Calculations on the (110) facet of KTlCl₂ (space group Fm3̄m, #225) (5.3-Å-thick slab) with DFT-r2SCAN yield a calculated E_g (direct) of 4.625 eV.

With DFT-HSE06, we obtain for the (010) facet of Cs₂TlAs (space group Amm2, #38) (5.6-Å-thick slab) a calculated E_g (direct) of 0.886 eV.

In the lab, bulk HfO2 (phase not stated) shows a smallest direct gap of 5.9 eV. With HISS+SOC, we obtain for the (101) surface of HfO2 (space group P42/nmc) (11.7 Å film) a calculated E_g (direct) of 6.881 eV.

In experiments on Cd0.8Zn0.2Te (alloy, F-43m), the optical gap is 1.57 eV (300 K, transmission cut-on energy, optical transmission). Calculations on the (100) surface of Cd4ZnTe5 (space group I-4) (10.1 Å film) with DFT-HSE06 yield a calculated E_g (direct) of 1.835 eV.

With DFT-r2SCAN, we obtain for the (112̄0) facet of Ga₃Al₂P₃Sb₂ (space group R3m, #160) (6.1-Å-thick slab) a calculated E_g (direct) of 0.480 eV.

Calculations on the (001) facet of orthorhombic TlO₄Cl (11.2-Å-thick slab) with HSEsol+SOC yield a calculated E_g (direct) of 5.888 eV.

With HISS+SOC, we obtain for the (101) surface of Cs2TeCl4I2 (space group I4/mmm) (18.8 Å film) a calculated E_g (direct) of 2.660 eV.

Calculations on the (112̄0) facet of In₄N₃As (space group P3m1, #156) (7.3-Å-thick slab) with HISS yield a calculated E_g (direct) of 0.943 eV.

When bulk Rb2AgPS4 (P-1) is measured, the band gap is 2.6 eV (298 K, diffuse reflectance). With HSEsol, we obtain for the (100) facet of Rb₂AgPS₄ (space group P1̄, #2) (11.5-Å-thick slab) a calculated E_g (direct) of 3.434 eV.

Calculations on the (010) facet of Ca₂CdAsBi (space group Cmc2₁, #36) (8.1-Å-thick slab) with GW (G0W0@PBEsol) yield a calculated E_g (direct) of 1.243 eV.

With HSE06+D3, we obtain for a sheet of HfSSe (space group Cm, #8) (2 monolayers) a calculated E_g (direct) of 1.568 eV.

With DFT-HSE06, we obtain for the (100) facet of Li₃ClI₂ (space group Imm2, #44) (8.6-Å-thick slab) a calculated E_g (direct) of 5.514 eV.

With HISS, we obtain for the (11-20) surface of YScCu2O4 (space group P-3m1) (8.4 Å film) a calculated E_g (direct) of 3.889 eV.

Calculations on the (11-20) surface of HgGeS (space group P3m1) (10.7 Å film) with DFT-PBEsol yield a calculated E_g (direct) of 0.992 eV.

With r2SCAN+D3(BJ)-ATM, we obtain for the (010) facet of CuIn₂Se₃Cl (space group Cm, #8) (4.1-Å-thick slab) a calculated E_g (direct) of 1.069 eV.

Calculations on the (101) facet of Lu₂MoO₆ (space group I4̄2m, #121) (7.7-Å-thick slab) with DFT-HSE06 yield a calculated E_g (direct) of 5.195 eV.

Calculations on the (010) facet of CdZn₄Te₅ (space group Cm, #8) (4.3-Å-thick slab) with sX-LDA yield a calculated E_g (direct) of 2.802 eV.

With DFT-r2SCAN, we obtain for Rb₂MgCl₂Br₂ (space group I4/mmm, #139) a calculated E_g (direct) of 5.197 eV.

Calculations on Cs₂CaSe₂ (space group Ibam, #72) with DFT-HSE06 yield a calculated E_g (direct) of 3.424 eV.

Calculations on Mg₂Zn₃SSe₄ (space group R3m, #160) with r2SCAN+SOC yield a calculated E_g (direct) of 2.049 eV.

With DFT-HSE06, we obtain for the (100) facet of Ca₂MoO₅ (space group C2, #5) (4.3-Å-thick slab) a calculated E_g (direct) of 4.012 eV.

With DFT-HSE06, we obtain for a (100) film of BiAlO3 (about 8 Å thick (on the ordered crystal's own axes), with Y for the outermost Bi) a calculated E_g (direct) of 3.985 eV.

With HSE12, we obtain for the (110) facet of double perovskite CaHe₂ZrF₆ (9.0-Å-thick slab) a calculated E_g (direct) of 7.878 eV.

With r2SCAN+D3(BJ), we obtain for the (11-20) surface of BaGaGeH (space group P3m1) (4.3 Å film) a calculated E_g (direct) of 0.820 eV.

Calculations on a sheet of FeC6Sn2N6 (space group P-3) (1 layer) with HSE06+D3 yield a calculated E_g (direct) of 5.152 eV.

With DFT-HSE06, we obtain for the (100) facet of CaMgGe (space group Pnma, #62) (14.8-Å-thick slab) a calculated E_g (direct) of 0.525 eV.

With DFT-HSE06, we obtain for the (001) facet of Mg₃MoN₄ (space group C2/m, #12) (12.1-Å-thick slab) a calculated E_g (direct) of 3.229 eV.

With HSEsol, we obtain for the (112̄0) facet of Ga₃AlAs₃Sb (space group R3m, #160) (6.1-Å-thick slab) a calculated E_g (direct) of 0.859 eV.

With DFT-PBEsol, we obtain for the (100) surface of InAl4P5 (space group I-4) (13.1 Å film) (remark: doubtful: the cell isn't fully relaxed) a calculated E_g (direct) of 0.695 eV.

With TASK, we obtain for the (101) facet of silver cadmium iodide (space group I4̄2m, #121) (5.7-Å-thick slab) a calculated E_g (direct) of 3.815 eV.

With HISS, we obtain for the (100) facet of ZnInNO (space group Pca2₁, #29) (5.9-Å-thick slab) a calculated E_g (direct) of 2.376 eV.

Calculations on Sr₂OsH₆ (space group Fm3̄m, #225) with r2SCAN+SOC yield a calculated E_g (direct) of 2.666 eV.